HSE predicts that Ac2S2Te (#164) has a computed direct gap E_g,dir of 3.365 eV.

HSE12s gives Pt4Ni3 (R3) (spins ferromagnetic) (remark: doubtful) a V/N of 14.3 Å³/atom.

r²SCAN gives La2Pt3In3 (#38) a density of states within about 0.2 eV of the Fermi energy of 0.468 states/eV per atom.

HSE gives Ir2Cu2Al3 (I4mm) (on the lattice of Co2Cu2Al3) a computed E_gap of 0.00 eV.

MACE-MPA-0 (machine-learned potential) predicts that CeMnNiGe2 (#119) has a modulus of rigidity (Hill average) of 51.56 GPa, a Young's modulus E in the Hill approximation of 128.6 GPa, a C11 of 147.1 GPa, a C12 of 44.70 GPa, a C13 of 64.36 GPa and a C33 of 121.6 GPa.

PBEsol+SOC predicts that NpSn3 (#123) (+1.5% biaxial strain parallel to (100)) has a magnetic moment of 0.00 Bohr magnetons per atom.

GGA-PBEsol predicts that WCoCu (I4mm) (on the lattice of WRuCu) (remark: doubtful: two programs disagree under PBEsol) has a 589 nm extinction coefficient of 3.568.

r²SCAN gives TiPd2CoSi4 (Pm) a mean distance d_avg of the 14 nearest atoms from the Ti site of 2.865 Å.

Stillinger-Weber (force field) predicts that Cd3HgZn4S8 (#160) has a C44 of 28.75 GPa, a Hill-averaged Poisson ratio of 0.309, a polycrystalline longitudinal sound velocity of 5.082 km s⁻¹, a transverse acoustic velocity v_T in polycrystalline form of 2.671 km s⁻¹ and a Debye characteristic temperature from elastic data of 316.4 K.

MS-PBEl predicts that Pd4Ni3Ga (#139) has a magnetic moment of 0.39 Bohr magnetons per atom.

r2SCAN+rVV10 predicts that C2N2Te3 (#62) (under 1 GPa pressure) has a CBM effective mass of 0.58 m_0.

r²SCAN predicts that C6H28N6S6Si2 (#2) (remark: without LO-TO splitting) has an ω_max(Γ) of 3420 cm-1.

r²SCAN gives Ni2Se3 (#148) an a-axis length of 6.200 Å, a unit cell dimension c of 15.63 Å, a density of 6.785 g/cm3, a nearest-neighbor distance averaged over all atoms of 2.406 Å, a distance from selenium to the closest atom in its first coordination shell of 2.399 Å and a maximum first-shell Se–neighbour separation r_max of 2.459 Å.

r²SCAN predicts that CeZnPb (P63/mmc) has a magnetic moment of 0.37 Bohr magnetons per atom.

r²SCAN gives vacancy-ordered double perovskite K2SnI6 (#225) a CBM effective mass of 0.22 m_0.

GGA-PBEsol predicts that MnCo2Zn3 (Cmmm) (-0.5% biaxial strain in the (001) plane) has a magnetic moment of 0.88 Bohr magnetons per atom.

GGA-PBEsol gives Ta5VRhNi (#25) a formation energy from the elements of -0.19 eV/atom.

r2SCAN+D3(BJ)+SOC predicts that C2H3AuClN (P21/m) (at 2 GPa) has a V/N of 12.2 Å³/atom.

HSE predicts that magnesium tantalate (#12) has a computed direct gap E_g,dir of 6.050 eV and a median energy of optical excitations of 10.41 eV. When MgTa2O6 (P42/mnm) is measured, the band gap is 4.28 eV (absorption edge in optical transmission).

MACE-MPA-0 (machine-learned potential) gives MnTiZr6 (#187) a V/N of 21.6 Å³/atom.

PBEsol+DMFT predicts that CuAg3V4O12 (#71) (-3% biaxial strain parallel to (001)) has a largest long-lived d-shell local moment in the paramagnetic state of 0.702 μB, a largest instantaneous d-electron local moment of 1.522 μB and a quasiparticle mass renormalisation of 2.382.

GGA-PBEsol gives copper aluminum ditelluride (#31) a V/N of 27.1 Å³/atom.

HSE gives La2YIn3S6 (#12) (+1.5% biaxial strain parallel to (010)) a maximum first-shell S–neighbour separation r_max of 3.382 Å and a perpendicular strain ε_⊥ along the (010) normal of -0.941 %.

SevenNet-l3i5+D3(BJ) (machine-learned potential) gives Sr2Sc2O5 (#123) a formation energy from the elements of -3.24 eV/atom.

GGA-PBEsol gives CoSnF6 (#148) a V/N of 13.4 Å³/atom. When CoSnF6 (R-3) is measured, the volume is 13.65 Å³/atom (diffraction).

PET-OMat-S (machine-learned potential) gives Nb2WAl12 (#8) a formation energy from the elements of -0.17 eV/atom.

PET-OMat-S (machine-learned potential) gives Sc2CuC2 (C2/m) (remark: doubtful: it relaxed to a cell whose proportions differ from the given one's by over 8%) a formation energy from the elements of -0.17 eV/atom.

PET-MAD-S 1.6 (machine-learned potential) predicts that W3MoSi2 (#42) (remark: without LO-TO splitting) has an ω_max(Γ) of 481 cm-1.

LDA predicts that MnPt4Pd3 (I4/mmm) has a magnetic moment of 0.55 Bohr magnetons per atom.

PBEsol+DMFT predicts that Fe4IrRhSi2 (P-4m2) has a largest long-lived d-shell local moment in the paramagnetic state of 2.559 μB and a largest instantaneous d-electron local moment of 2.761 μB.

GGA-PBEsol predicts that Ba5Hf4O13 (I4/mmm) (-1% uniaxial strain along [001]) has a strain-induced change in total energy of 1.289 meV atom⁻¹ and a stress along the uniaxial loading direction (positive for tension) of -2.586 GPa.

PET-OMAD-S (machine-learned potential) gives SnGe2Si5 (#25) a formation energy from the elements of 0.06 eV/atom.